Computed values

| Crystal | Symmetry | System | Theory | Remark | Volume per atom [Å³/atom] | experiment |
|---|---|---|---|---|---|---|
| Cs2SeF2Cl4 | I4/mmm | +2.25% uniaxial strain along [110] | PET-MAD-S 1.6 (machine-learned potential) | - | 29.0 | - |
| Ca₂YN₂ | C2/m, No. 12 | - | r2SCAN meta-GGA | - | 20.0 | - |
| Cd5S3Se2 | I-4m2 | +1% uniaxial strain along [001] | Stillinger-Weber (force field) | - | 26.1 | - |
| BaRuAsO6 | P312 | - | r²SCAN+rVV10 | not the ground state | 14.2 | - |
| Ti₅Si | Cmmm, No. 65 | - | r2SCAN meta-GGA | - | 16.1 | - |
| NbCu₃ | Pm-3m, No. 221 | - | HSE12 | - | 14.0 | - |
| Pd₃Zn | Pm-3m, No. 221 | - | revTPSS | - | 14.2 | - |
| Pt₂CuGa | Fmmm, No. 69 | - | DFT (PBEsol) | - | 13.8 | - |
| SnSi₂ | I-4m2, No. 119 | +1% (001) biaxial strain | PET-OMat-S (machine-learned potential) | - | 25.4 | - |
| Sr3SeTe2 | P-3m1 | - | r2SCAN meta-GGA | - | 35.4 | - |
| Hf₂CrIn | P4/mmm, No. 123 | +2.4% [100] uniaxial strain | PET-OMat-S (machine-learned potential) | - | 19.3 | - |
| ordered Sn₀.₅Ge₀.₅S₂ | I-4, No. 82 | +1.5% (100) biaxial strain | DFT-LDA | - | 24.0 | - |
| rock-salt RaSe | Fm-3m | - | SCAN+rVV10 | - | 39.3 | - |
| Ba₂SrAl₂O₆ | C2/m, No. 12 | - | SevenNet-0 (machine-learned potential) | - | 17.5 | - |
| L12 AlCu3 | Pm-3m | - | HSE06 hybrid DFT | - | 12.5 | - |
| GeS₂ | I-42d, No. 122 | +1.2% [110] uniaxial strain | r2SCAN meta-GGA | - | 24.2 | unstrained GeS2 (I-42d): volume = 22.88 Å³/atom (diffraction) |